Compound & Space group & Case & Theory & Remark & Result & measured \\
\hline
B20 nickel monosilicide & P2$_1$3 & - & GGA-PBE & - & lattice parameter along the a axis 4.518 Å; crystal density 6.250 g/cm3; average nearest-neighbor distance 2.365 Å; shortest interatomic distance 2.365 Å & NiSi (Pnma): density = 5.99 g/cm³ \\
TiNiGe & Pnma & neutral Ti-on-Ge antisite, 24-atom cell, from the pure elements & LDA & doubtful: it includes the strain energy of another functional's geometry & defect formation enthalpy ΔH$_f$ 2.8 eV & - \\
HfZrTiS6 & R3 & - & GLLB-SC & - & electron effective mass m* 0.74 mₑ & - \\
orthorhombic NiSiTi(100) slab & Pnma & d$_{slab}$ = 6.2 Å & LDA & doubtful: it includes the strain energy of another functional's geometry & surface energy 3.0 J/m2 & - \\
rhombohedral tungsten disulphide & - & freestanding sheet, layer count 4 & SevenNet-0+D3(BJ) (machine-learned potential) & - & cleavage energy 0.5 J/m2 & - \\
ClKO$_3$ phase II & - & barium atom occupying a potassium lattice site, 1 in every 7 substituted & GGA-PBEsol & - & substitution energy E$_{sub}$ 0.3 eV & - \\
ordered In$_{0.5}$Ga$_{0.5}$Te(11-20) slab & R-3m & d$_{slab}$ = 4.3 Å & GGA-PBEsol & - & electron affinity (EA) 4.8 eV & - \\
c-boron phosphide(110) slab & - & d$_{slab}$ = 4.8 Å & r²SCAN & - & computed E$_{gap}$ 0.0 eV & bulk BP (F-43m): band gap = 2.2 eV (powder, optical spectroscopy) \\
Cu4InGa3O8 & P2/m & Zn substituting for Cu (site 1 of 2), 1 in 8 & r²SCAN & - & computed widest DOS gap near the Fermi level E$_F$ 0.608 eV; computed occupied-unoccupied gap 0.000 eV & - \\
Ge$_2$LaNi$_2$(100) slab & I4/mmm & d$_{slab}$ = 6.2 Å & r²SCAN & - & average nearest-neighbor distance 2.470 Å; extent of the slab's atomic coordinates along the surface normal 4.299 Å; shortest interatomic distance 2.260 Å & - \\
indium(III) antimonide & - & - & SevenNet-l3i5 (machine-learned potential) & - & v$_L$ (polycrystal) 3.162 km s⁻¹; speed of sound (shear waves, polycrystal) 1.490 km s⁻¹; θ$_D$ from elastic constants 150.3 K & longitudinal speed of sound = 3.66 km/s (298 K), transverse speed of sound = 1.91 km/s (293 K), Debye temperature = 200 K (calorimetric, limit at 0 K) \\
TiSiC2 & R3m & P substituting for C (next to 3 Si and 1 Ti), 7.14% P & r²SCAN & doubtful: the moment doesn't fit the electron count, so bands are partly filled on this k-mesh & net μ$_{spin}$ per cell 0.556 Bohr magnetons; largest atomic spin magnetic moment 0.088 Bohr magnetons & - \\
molybdomenite (lead selenite) & - & (001) face, d$_{slab}$ = 6.4 Å & GGA-PBEsol & doubtful: it includes the strain energy of another functional's geometry & surface energy 0.2 J/m2 & - \\
GaInS$_3$(11-20) slab & R3c & d$_{slab}$ = 6.4 Å & HSE06@PBE & - & electron affinity (EA) 4.8 eV & - \\
α-CTa$_2$(11-20) slab & P-3m1 & d$_{slab}$ = 7.7 Å & GGA-PBEsol & - & workfunction 3.7 eV & - \\
HfMgO$_6$PbTi & R3m & - & MACE-MPA-0 (machine-learned potential) & - & cell volume per atom 13 Å^3/atom & - \\